| crystal | space group | case | method | remark | result | expt. |
|---|---|---|---|---|---|---|
| VO | P4/nmm | (100) surface, 9.8 Å film | LDA | - | calculated bandgap energy 0.00 eV | - |
| InGa3Se4 | P63mc | - | HSEsol | - | calculated maximum bandgap in the neighbourhood of the Fermi energy 1.446 eV; calculated energy gap between occupied and unoccupied states 1.446 eV | - |
| ordered CdS0.6Te0.4(100) surface | Imm2, No. 44 | slab thickness = 8.6 Å | HSE06 | - | calculated bandgap energy 2.43 eV | CdS0.6Te0.4 (alloy): optical gap 1.54 eV (film, direct allowed transition, Tauc plot) |
| CuNiTe(001) surface | P4/nmm, No. 129 | slab thickness = 17.3 Å | PBEsol | - | electron work function 4.28 eV | - |
| monoclinic tantalum ditelluride | C2/m, No. 12 | - | r2SCAN+D3(BJ) | - | lattice constant a 14.81 Å; unit cell dimension b 3.660 Å; c 9.452 Å | a = 14.76, b = 3.63, c = 9.32 Å (X-ray diffraction at room temperature, on the paper's own axes) |
| trinickel phosphide(001) surface | Cmcm, No. 63 | slab thickness = 9.9 Å | r2SCAN | - | mean distance to the closest neighbouring atom 2.199 Å; distance between the top and bottom atomic planes of the slab 8.730 Å; minimum atomic pair distance r_min 2.155 Å | - |
| NbVInC | P-3m1 | Ga substituting for In, 12.5% Ga | r2SCAN | - | lattice constant a 3.107 Å; c 13.81 Å; average distance from the dopant site to its 12 nearest neighbors 3.010 Å; volumetric strain based on volume per atom -1.435 % | - |
| As3Bi6SbSe4 | P1, No. 1 | - | r2SCAN | doubtful: this method may have relaxed the cell to another structure than the given one | N(E) within ~0.4 eV of EF 0.209 states/eV per atom; excess enthalpy over a mechanical mixture of C2/m Bi3Sb2Se2 and C2/m Bi3As2Se2 2.506 meV/atom | - |
| LaSbO4 | I41/a | (001) surface, 11.6 Å film | MACE-MPA-0 (machine-learned potential) | - | surface formation energy 0.73 J/m^2 | - |
| ordered YAuSi0.25Ge0.75 | Cm, No. 8 | - | r2SCAN | - | Debye temperature from elastic wave velocities 271.1 K | - |
| ordered NbTe0.5Se0.5S | Pm, No. 6 | - | LDA | doubtful: it includes the strain energy of another functional's geometry | heat of formation -0.91 eV atom⁻¹ | - |
| AlO6Sc2Y | R3, No. 146 | Sn atom occupying an Al lattice site, substitution level 1/4 | HSE06 | - | calculated maximum bandgap in the neighbourhood of the Fermi energy 3.549 eV; calculated energy gap between occupied and unoccupied states 1.312 eV; total magnetization of the cell 1 μ_B; maximum local spin moment 0.232 μ_B | - |